Calculated properties

We ran r²SCAN on AlAsBi4Ga4 (No. 160) and found that its calculated band gap is 0.00 eV.
We ran LDA (VWN) on As2Ta (No. 181) and found that its calculated band gap is 0.00 eV.
When Cd2InKSe4 (No. 121) is calculated with r²SCAN, the calculated band gap is 1.07 eV.
We ran OFR2 on O3TiZn (No. 62) and found that its calculated band gap is 2.34 eV. When O3TiZn (R-3) is measured, the band gap is 3.1 eV.
When TiRh4Zn2Mg (P4/mmm) (on the lattice of TiRh4Zn2Al) is calculated with HSE06, the calculated band gap is 0.00 eV.
We ran LDA on As2BaO11Ta2 (No. 166) and found that its calculated band gap is 2.74 eV.
When BrF3PdRbTl (No. 6) (+1% biaxial strain in the (001) plane) is calculated with r²SCAN, the calculated band gap is 1.68 eV.
We ran LDA on fluorite-type CoSi2 (Fm-3m) and found that its calculated band gap is 0.00 eV.
We ran BEEF-vdW on Y3CuNi2 (P4/mmm) and found that its calculated band gap is 0.00 eV.
We ran HSE06 on MgSe4SiTl2 (No. 121) (+2% biaxial strain in the (001) plane, other dimensions held) and found that its calculated band gap is 1.24 eV.
We ran PBEsol on Al2AuNb (No. 123) (+2% biaxial strain in the (100) plane) and found that its calculated band gap is 0.00 eV.
We ran HSEsol on BaS3Sn (No. 12) and found that its calculated band gap is 1.50 eV.
When CaLuRh2 (P4/mmm) is calculated with r2SCAN+SOC, the calculated band gap is 0.00 eV.
We ran HSE06 on Pd4Al3 (Immm) and found that its calculated band gap is 0.00 eV.
When Ga3P2As (P3m1) (+3% biaxial strain in the (0001) plane) is calculated with HSE06, the calculated band gap is 1.52 eV.
We ran PBEsol on Pt3Mg (Pm-3m) and found that its calculated band gap is 0.00 eV.
We ran r2SCAN+rVV10 on Ag2Bi2K3Rb (No. 6) and found that its calculated band gap is 1.01 eV.
When famatinite-type In0.75Ga0.25As is calculated with HSE06, the calculated band gap is 0.54 eV. When In0.75Ga0.25As (alloy, F-43m) is measured, the band gap is 0.57 eV (12 K, band-to-band photoluminescence peak).
When Hg4S2SeTe (No. 121) (on the lattice of Cd4S2SeTe) is calculated with PBEsol, the calculated band gap is 0.00 eV.
We ran r2SCAN+rVV10 on VRuIrGa (F-43m) (at 1.5 GPa) and found that its calculated band gap is 0.00 eV.
We ran HSE06 on CO2 (No. 20) and found that its calculated band gap is 9.22 eV.
When AgGaCl3Br (P1) is calculated with GW (G0W0 from HSE06), the calculated band gap is 6.08 eV.
When Ag2BLi6 (No. 225) is calculated with r²SCAN, the calculated band gap is 0.00 eV.
We ran GW (G0W0 from HSE06) on C4MgN4PbS4 (No. 82) (on the lattice of MgHgC4N4S4) and found that its calculated band gap is 4.45 eV.
We ran GW (G0W0 from HSE06) on AlRbSe2 (No. 140) and found that its calculated band gap is 4.71 eV.
We ran M06-SX on Al2As2GaInPSb (No. 6) and found that its calculated band gap is 0.89 eV.
We ran TASK on As4BeCdSi2 (No. 82) (-0.75% uniaxial strain along [001]) and found that its calculated band gap is 1.97 eV.
We ran PBEsol on cristobalite-type BPO4 (I-4) (at 4 GPa) and found that its calculated band gap is 7.50 eV.
When As2Ga4InP3 (No. 160) (at 1.5 GPa) is calculated with PBEsol, the calculated band gap is 0.82 eV.
We ran HSE06 on Sr2NbSnO6 (I4/m) and found that its calculated band gap is 0.00 eV.
We ran HSEsol on CHfSnZr (No. 164) and found that its calculated band gap is 0.00 eV.
When Zr2SnS5Se (P3m1) (at 3 GPa) is calculated with r2SCAN+rVV10, the calculated band gap is 0.65 eV.